DFT results

1. W₂CrSe₄Te₂ (P3m1, trigonal): HSE06 (remark: not the ground state; doubtful) calculated max. energy gap near EF 1.170 eV
2. zinc metasilicate (ZnSiO₃) (Ibam, orthorhombic): DD-r2SCANH calculated max. energy gap near EF 7.771 eV, calculated electronic gap between occupied and empty levels 7.771 eV
3. AgCuHgSiSe₄ (I4̄, tetragonal): HSE06 calculated max. energy gap near EF 0.857 eV, calculated electronic gap between occupied and empty levels 0.857 eV
4. Cd₄Zn₃S₅Te₂ (R3m, rhombohedral): HSE06 calculated max. energy gap near EF 0.490 eV, calculated electronic gap between occupied and empty levels 0.490 eV
5. ordered InP₀.₄As₀.₂Sb₀.₄ (F222, orthorhombic): HSE06 calculated max. energy gap near EF 0.347 eV, calculated electronic gap between occupied and empty levels 0.347 eV
6. ordered Sn₀.₂₅Ge₀.₃₇₅Si₀.₃₇₅ (Amm2, orthorhombic), substitutional arsenic on the tin site, substitution level 1/8: HSE06 calculated max. energy gap near EF 0.346 eV, calculated electronic gap between occupied and empty levels 0.000 eV
7. Si₃₅C₃₃O₂ (P1, triclinic), middle dopant–dopant configuration: r2SCAN (remark: doubtful: the cells may differ in a second way, such as a distortion that only some of them made, so their differences needn't come from the stated change) calculated max. energy gap near EF 1.048 eV, calculated electronic gap between occupied and empty levels 0.346 eV
8. ferroelectric lithium niobate (R3c, rhombohedral), neutral fluorine at an interstitial site, cell size N_atoms = 40: HSE06 (remark: doubtful) calculated max. energy gap near EF 2.629 eV [measured: LiNbO3 (R3c): optical gap 3.9 eV (single crystal, 298 K, approximate, absorption edge near 320 nm, undoped, unreduced)]
9. thortveitite (Sc2Si2O7) (C2/m): vdW-DF-C09 calculated max. energy gap near EF 4.310 eV, calculated electronic gap between occupied and empty levels 4.310 eV
10. SrV₂O₅ (P2₁/m, monoclinic): HSE06 (remark: doubtful) calculated max. energy gap near EF 3.348 eV
11. WMo3S6Te2 (Pm), neutral Mo vacancy (site 3 of 3), 24-atom cell: rVV10 calculated max. energy gap near EF 0.373 eV, calculated electronic gap between occupied and empty levels 0.373 eV
12. stannite-type copper zinc germanium selenide, substitutional lithium on the copper site, substitution level 1/8: HSE06 calculated max. energy gap near EF 1.006 eV, calculated electronic gap between occupied and empty levels 1.006 eV [measured: undoped Cu2ZnGeSe4 (I-4): band gap 1.38 eV (powder, diffuse reflectance)]